Computed values

Co3 Fe1 (space group #221) by r²SCAN+rVV10 -> density of electronic states g(E) within roughly 0.2 eV on either side of the Fermi level 0.572 states/eV per atom, spin polarization P close to the Fermi level -56.95 %, arithmetic mean of the Voigt and Reuss shear moduli 71.68 GPa, isotropic Young's modulus in the Voigt–Reuss–Hill (VRH) scheme 192.9 GPa, elastic stiffness c11 240.6 GPa, elastic stiffness c12 191.5 GPa
Ge1 Hf2 O8 Si1 (space group #115) by AM05 -> theoretical bandgap energy 4.92 eV
B6 Y1 (space group #221) by MACE-MPA-0 (machine-learned potential) -> arithmetic mean of the Voigt and Reuss shear moduli 50.34 GPa, isotropic Young's modulus in the Voigt–Reuss–Hill (VRH) scheme 137.3 GPa, elastic stiffness c11 369.3 GPa, elastic stiffness c12 67.36 GPa, elastic stiffness c44 18.84 GPa, Poisson's ratio (Voigt–Reuss–Hill average) 0.364; vs experimental value: Young's modulus = 383 GPa
thenardite (Na2SO4) (space group #70), +1% uniaxial strain along [100] by PET-MAD-S 1.6 (machine-learned potential) -> atomic volume 12.5 Å³ per atom; vs experimental value: unstrained Na2SO4 (Fddd): volume = 12.67 Å³/atom (diffraction)
Cd1 Li2 P2 Zn1 (space group #160), -1% biaxial strain in the (0001) plane by DFT (PBEsol) -> unit-cell parameter a 4.103 Å, lattice constant c 20.45 Å, crystal density 4.238 g/cc, mean nearest-neighbour distance 2.484 Å, shortest P nearest-neighbour distance 2.439 Å, maximum first-shell P–neighbour separation r_max 2.692 Å
B2 Co1 Mn1 (space group #119) by DFT (LDA) -> magnetic moment per atom 0.33 μ_B/atom; vs experimental value: Co0.5Mn0.5B (alloy, Pnma): saturation moment per atom = 0.4245 μB (VSM)
InYTe3 (space group Cc) by HSE06@PBE -> theoretical bandgap energy 1.29 eV
Cu1 Ti3 (space group #223) by WC -> lowest optical-branch frequency at the BZ center (negative for an imaginary mode) 124.0 cm^-1
Mg (space group #166) by PET-OMat-S (machine-learned potential) -> atomic volume 22.7 Å³ per atom; vs experimental value: Mg (P63/mmc): volume = 23.24 Å³/atom (diffraction)
EuAu3AlGe6 (space group R-3c) by PBE+U -> maximum local spin moment 6.730 Bohr magnetons
ordered AlSb0.25As0.75 (space group #38) by DFT (PBE) -> atomic volume 25.5 Å³ per atom
Ca1 O6 Pb1 Zr2 (space group #123) by SevenNet-0+D3(BJ) (machine-learned potential) -> atomic volume 14.4 Å³ per atom
F1 N1 Ti1 (space group #216) by rSCAN -> atomic volume 9.7 Å³ per atom
Al1 In1 O3 (space group #155) by PW91 (remark: doubtful: it includes the strain energy of another functional's geometry) -> formation energy from the elements -2.28 eV/atom
Li4GeSiSe6 (space group Cm) by DFT (PBE) -> average electron effective mass 0.68 m0
ordered Sn0.875Si0.125 (space group #215) by DFT (PBE) -> atomic volume 34.5 Å³ per atom
K2FCl (space group P4/mmm) by DFT (PBEsol) (remark: without LO-TO splitting) -> ω_max(Γ) 220 cm^-1
beta-Ga2O3 (space group C2/m), +1% uniaxial strain along [010] by DFT (PBE) -> elastic strain energy 0.761 meV/atom, tension-positive uniaxial stress 2.390 GPa
Pt1 Re2 Ru1 Si2 (space group #31), +1.6% biaxial strain in the (010) plane by DFT (PBEsol) -> atomic volume 13.8 Å³ per atom
As1 Na3 S4 (space group #114), on the lattice of Na3AsSe4 by DFT (PBEsol) -> theoretical direct gap Eg,dir 1.621 eV
rock-salt BP by DFT (PBEsol) -> formation energy from the elements 0.55 eV/atom; vs experimental value: BP (phase not stated): formation enthalpy = -27.6 kcal/mol (298 K, crystalline, fluorine bomb calorimetry)
TiSiC2 (space group P3m1), -1% biaxial strain in the (0001) plane by DFT (PBEsol) (remark: without LO-TO splitting) -> ω_max(Γ) 814 cm^-1
cubic LaAlO3 (space group #221), +1.5% biaxial strain in the (001) plane by DFT (LDA) -> atomic volume 10.7 Å³ per atom; vs experimental value: unstrained LaAlO3 (Pm-3m): volume = 11.08 Å³/atom (diffraction)
ordered Sc0.75Ga0.25N (space group #47) by DFT (PBEsol) -> atomic volume 10.8 Å³ per atom